| Crystal | Space group | Case | Functional | Remark | Maximum zone-center phonon frequency (no LO-TO splitting) [cm-1] | lab value |
|---|---|---|---|---|---|---|
| w-BN | P63mc | +2.4% biaxial strain in the (0001) plane | revPBE+D3 | without LO-TO splitting | 1095 | unstrained BN (hexagonal, P63/mmc): highest zone-centre phonon 1370 cm⁻¹ (Lorentz oscillator parameters from literature infrared data) |
| Sc3BSn | Pm-3m, no. 221 | ε_[111] = -2%, uniaxial | DFT (LDA) | without LO-TO splitting | 490 | - |
| GeS | - | sheet | DFT (LDA) | without LO-TO splitting | 330 | - |
| YLaCdO4 | I4mm, no. 107 | - | SevenNet-0 (machine-learned potential) | without LO-TO splitting | 649 | - |